| Formula | Space group | System | Method | Remark | Result | lab value |
|---|---|---|---|---|---|---|
| AsBrCd₂(112̄0) | P3m1, #156 | 4.5 Å slab | DFT (PBEsol) | - | calculated bandgap energy 1.88 eV | - |
| bcc V | - | (110) facet, 10.6 Å thick | DFT (PBE) | - | calculated bandgap energy 0.00 eV | bulk V (Im-3m): band gap = 0 eV (a metal, no gap) |
| 2H-WSSe | - | - | r2SCAN+rVV10 | - | calculated bandgap energy 0.90 eV | WSSe (P3m1): optical gap = 1.89 eV (film, 1 layer, 4 K, reflectance contrast and photoluminescence) |
| scheelite-type YVO<sub>4</sub> | I4<sub>1</sub>/a | (001) facet, 11.3 Å thick | PET-MAD-S 1.6 (machine-learned potential) | - | surface energy γ 0.83 J m⁻² | - |
| R-Nb<sub>2</sub>O<sub>5</sub> | - | (100) facet, 19.4 Å thick | DFT (PBEsol) | - | ionization potential 5.90 eV | Nb2O5 (phase not stated): ionisation energy = 7.79 eV |
| Zr4TaC5 | I4/mmm | (110) surface, 9.2 Å film | DFT (PBEsol) | - | surface energy γ 1.74 J m⁻² | - |
| monoclinic MnFe<sub>3</sub>Pt<sub>5</sub>Ni<sub>7</sub> | P2 | - | DFT (PBEsol) | - | density ρ 13.53 g cm⁻³; avg. NN distance r<sub>NN</sub> 2.526 Å; cell length a 5.183 Å; cell parameter along the b axis 7.342 Å; c 5.191 Å; cell angle beta (conventional cell) 91.26 deg | - |
| ZrO2 | Pca21 | (100) surface, 10.5 Å film | rigid-ion Morse (force field) | doubtful: the cells may differ in a second way, such as a distortion that only some of them made, so their differences needn't come from the stated change | surface energy γ 2.75 J m⁻² | ZrO2 (amorphous): mean surface energy = 0.7 J/m² (surface enthalpy, derived from experimental data) |
| orthorhombic Cd<sub>2</sub>HgSeTe<sub>2</sub> | Imm2 | (010) facet, 6.9 Å thick | DFT (r2SCAN) | - | electron affinity χ 4.08 eV | - |
| orthorhombic Be<sub>3</sub>La<sub>2</sub>As<sub>2</sub>P<sub>2</sub> | Amm2 | - | PET-MAD-S 1.6 (machine-learned potential) | - | V/N 23.1 Å3/atom | - |
| HfZrO4 | P-4m2 | Cu substituting for Zr, 1 in 4 | DFT (PBEsol) | - | c 5.139 Å; average distance from the dopant site to its 4 nearest neighbors 1.959 Å; lattice volume change on a per-atom basis -0.908 % | - |
| ScIn2AlO6 | R3 | Ge substituting for In (site 1 of 2), 12.5% Ge | DFT (PBEsol) | - | total magnetic moment per cell 0.926 Bohr magnetons; maximum spin magnetic moment on a single atom 0.148 Bohr magnetons | - |
| rhombohedral CdSnTe<sub>2</sub> | R-3m | (11-20) facet, 4.4 Å thick | optB86b-vdW | - | calculated bandgap energy 0.81 eV | - |
| orthorhombic PtSi | Pnma | (010) facet, 9.0 Å thick | DFT (PBEsol) | - | work function φ 5.05 eV | PtSi (Pnma): work function = 5.4 eV (300 K) |
| cubic Cr | Im-3m | (111) facet, 7.3 Å thick | DFT (r2SCAN) | - | work function φ 4.24 eV | Cr (Im-3m): work function = 4.5 eV (approximate) |
| monoclinic Al<sub>5</sub>InP<sub>3</sub>As<sub>3</sub> | Cm | (010) facet, 6.0 Å thick | DFT (PBEsol) | - | surface energy γ 0.90 J m⁻² | - |